First-principles data

Au1 Mn1 Zn2(110) surface in P4/mmm, 3.9 Å film; LDA; E_vac − EF 4.6 eV
CaN2, (100) film, about 9 Å thick; PBE+D3; E_vac − EF 2.6 eV
ThGe2, (001) film, about 10 Å thick; PBEsol; E_vac − EF 3.6 eV
N1 Ta1 Ti1(100) surface in Cmmm, 14.0 Å film; PBEsol; E_vac − EF 3.0 eV
BiSb3S3Te3, Sn substituting for Sb (site 2 of 3) in a sheet, 1 in 6; LDA (remark: doubtful); E_vac − EF 5.2 eV
C1 S1 Ti4(100) surface in I-4m2, 8.9 Å film; PBEsol; E_vac − EF 3.6 eV
rock-salt InN in Fm-3m, (001) surface, 7.0 Å film; PBEsol; E_vac − EF 4.3 eV
D03 Fe3Si(110) surface, 7.8 Å film; WC; E_vac − EF 4.7 eV
rock-salt InP(001) surface, 16.4 Å film; PBEsol; E_vac − EF 4.7 eV [measured: InP (zincblende, F-43m): work function = 4.65 eV]
C1 Hf1 N1 Zr1(11-20) surface in P3m1, 6.4 Å film; PBE; E_vac − EF 3.5 eV
N1 Zr1, (10-10)-oriented film, about 8 Å thick, with Ti for the outermost Zr; r2SCAN; E_vac − EF 3.2 eV
Ba1 Fe2 P2(101) surface in I4/mmm, 10.8 Å film; PBEsol (remark: doubtful); E_vac − EF 4.3 eV
Co2 Ir1 Ni1, (100)-oriented film, about 10 Å thick ({100} on the underlying tetragonal axes), with Pt for the outermost Co; PBE; E_vac − EF 5.0 eV
Mo2 W3(100) surface in C2/m, 19.5 Å film; r2SCAN; E_vac − EF 4.4 eV
Ag1 Al1(10-11) surface in R-3m, 7.7 Å film; PW91; E_vac − EF 3.9 eV
1T-TiTe2, atomically thin sheet, 2 layers; r2SCAN+D3(BJ)-ATM+SOC; E_vac − EF 4.9 eV [measured: TiTe2 (1T-CdI2 type, P-3m1): work function = 5.5 eV ((001) face, very-low-energy electron diffraction)]
Hf1 Mo1 S6 Sn1, In_Sn in a sheet, 1 in 4; r2SCAN (remark: doubtful); E_vac − EF 6.0 eV
Al1 B8 Ga1 Lu2(010) surface in Amm2, 13.8 Å film; PBEsol; E_vac − EF 4.3 eV
L12 ScPt3 in Pm-3m, (111) surface, 4.6 Å film; AM05; E_vac − EF 4.6 eV
Cl2 N2 Nb1 Sb1 in R3m, atomically thin sheet, 2 layers; PBE+D3(BJ) (remark: doubtful); E_vac − EF 6.2 eV
orthorhombic NiGe in Pnma, (001) surface, 11.7 Å film; PBE; E_vac − EF 4.4 eV
Ni1 Pt1 Si2 Ti2(100) surface in Pmn2_1, 7.4 Å film; r2SCAN; E_vac − EF 4.6 eV
Te5 Zr1 in Cmcm, atomically thin sheet, 2 layers; rev-vdW-DF2; E_vac − EF 4.6 eV
AuCu3-type LaBi3(111) surface, 5.8 Å film; vdW-DF2; E_vac − EF 4.1 eV
Fe1 Mn1 Te2(11-20) surface in P-3m1, 8.3 Å film; RPBE; E_vac − EF 4.6 eV
B20 NiSi in P213, (001) surface, 8.9 Å film; PBEsol; E_vac − EF 4.8 eV [measured: NiSi (Pnma): work function = 4.7 eV]
Nb1 S2, atomically thin sheet; r2SCAN; E_vac − EF 6.2 eV
Ir1 La1 P1(110) surface in I4_1md, 7.3 Å film; PBE; E_vac − EF 3.4 eV
Cl2 O1 Ru1, atomically thin sheet, under -1% of biaxial strain in its plane; RPBE; E_vac − EF 5.6 eV
delta-AuSn(10-10) surface, 7.5 Å film; r2SCAN; E_vac − EF 4.3 eV
Hf1 N3 Nb1 Zr1(11-20) surface in P3m1, 4.8 Å film; r2SCAN; E_vac − EF 3.5 eV
half-Heusler MgPtSb(110) surface, 6.7 Å film; PBE; E_vac − EF 4.3 eV